DFT results

PBE run on aluminum arsenide finished: lattice constant a = 5.729 Å, density = 3.599 g/cm³, mean distance to the nearest neighbour = 2.481 Å, shortest distance from Al to its first shell of neighbours = 2.481 Å, longest distance from Al to its first shell of neighbours = 2.481 Å [measured: a = 5.66 Å (cubic, single crystal, 300 K), density 3.73 g/cm³ (300 K)]
vdW-DF-cx run on rutile (titanium dioxide) finished: volume = 10.4 Å³/atom [measured: volume 10.41 Å³/atom (diffraction)]
PBEsol run on In3Se2S, sheet, +1.5% biaxial strain in its plane finished: energy relative to the unstrained cell = 2.946 meV/atom, mean in-plane stress, positive in tension = 1.029 N/m
PBE run on Hf3Al3C5 (space group P63/mmc), at 4 GPa finished: volume = 11.8 Å³/atom
AM05 run on hexagonal CaCdSn (space group P-62m) (remark: doubtful: it includes the strain energy of another functional's geometry) finished: formation energy = -0.53 eV/atom
HSE06@PBE run on hexagonal As2Ga3P (space group P63mc), (10-10) in-plane biaxial strain of +1.6%, no out-of-plane cell relaxation finished: calculated band gap = 1.29 eV
PET-MAD-S 1.6 (machine-learned potential) run on cubic GaN4Y3 (space group P-43m) finished: volume = 16.4 Å³/atom
PBEsol run on hexagonal AgO2Y (space group P63/mmc), biaxial ε∥ = -1.5%, (11-20) plane finished: lattice constant a = 3.461 Å, lattice constant c = 12.06 Å, density = 5.989 g/cm³, mean distance to the nearest neighbour = 2.067 Å, shortest distance from Y to its first shell of neighbours = 2.237 Å, longest distance from Y to its first shell of neighbours = 2.256 Å
PBEsol run on hexagonal ordered FeSn0.5Si0.5 (space group P-6m2), lattice fixed to that of Fe2GeSi finished: magnetic moment = 0.55 μB/atom
GFN1-xTB (tight binding) run on c-boron arsenide, biaxial ε∥ = -2.4%, (001) plane finished: volume = 12.6 Å³/atom [measured: unstrained BAs (F-43m): volume 13.63 Å³/atom (diffraction)]
PBE+D3(BJ) run on trigonal BiSb5Te6 (space group P3m1), biaxial ε∥ = +1.6%, (0001) plane finished: calculated band gap = 0.00 eV
MACE-MPA-0 (machine-learned potential) run on monoclinic Ag2NiSn (space group Pm) (remark: without LO-TO splitting) finished: highest zone-center phonon = 188 cm-1